Calculated properties

[HSEsol] GdSI (Pmmn): calculated energy band gap = 3.10 eV
[DFT-PBEsol] Heusler SnCuRh2 (Fm-3m, cubic), (110)-oriented surface, slab thickness = 8.7 Å: surface energy σ = 1.82 J m⁻²
[DFT-PBEsol] V2MoAu, (100) film, about 9 Å thick (on the ordered crystal's own axes), with Cu for the outermost Au: density of states within about 0.2 eV of the Fermi energy = 0.878 states/eV per atom, spin polarisation of the electronic states near the Fermi level = 11.85 %, maximum atom-resolved spin moment = 1.837 Bohr magnetons
[BEEF-vdW] ZrHf4S8Te2 (C2/m, monoclinic), two-dimensional (2D) nanosheet, 2-layer slab: conduction band minimum below the vacuum level = 5.23 eV
[DFT-PBEsol] Fe3As (Pm-3m): lattice parameter a = 3.596 Å, density ρ = 8.655 g cm⁻³, average distance from each atom to its closest neighbor = 2.543 Å, minimum nearest-neighbour distance = 2.543 Å
[OFR2] stannite-type HgCu2SiTe4, Ru atom occupying a Hg lattice site, 1 in every 4 substituted (remark: doubtful: it includes the strain energy of another functional's geometry): energy of substitution = 1.73 eV
[DFT-PBEsol] LaNbSi3 (P63/mmc), neutral Nb vacancy, 30-atom cell, from the pure elements: formation energy E_f = 3.09 eV
[HSEsol] iridium dioxide (P42/mnm, tetragonal), Pd atom occupying an Ir lattice site, 1 in every 8 substituted: density of states within about 0.4 eV of the Fermi energy = 0.332 states/eV per atom
[DFT-r2SCAN] V4C3 (Cmmm, orthorhombic), neutral vanadium vacancy (5-fold site), 28-atom host supercell, V-rich regime: formation energy E_f = 4.91 eV
[DFT-r2SCAN] AlVSrS4 (P4/nbm, tetragonal): calculated energy band gap = 0.89 eV
[DFT-PBEsol] Pd4RhTi5 (P4/mmm, tetragonal): c33 = 271.1 GPa, c44 = 82.73 GPa, isotropic Poisson ratio (VRH) = 0.351, isotropic aggregate V_P = 5.509 km/s, transverse sound velocity v_t of the polycrystalline aggregate = 2.640 km/s, Debye temperature from elastic constants = 359.4 K
[vdW-DF-C09] perovskite RuYO3: density of states within about 0.4 eV of the Fermi energy = 0.674 states/eV per atom, spin polarisation of the electronic states near the Fermi level = -15.53 %, maximum atom-resolved spin moment = 0.400 Bohr magnetons [experiment: ordered moment 0.33 μB (for Ru, 1.7 K, neutron powder diffraction)]